Simulation summary

| Crystal | Symmetry | Theory | Volume [Å³/atom] | lab value |
|---|---|---|---|---|
| arsenic(III) telluride | Pnma | HSE06+D3 | 27.1 | As2Te3 (C2/m): volume = 28.47 Å³/atom (diffraction) |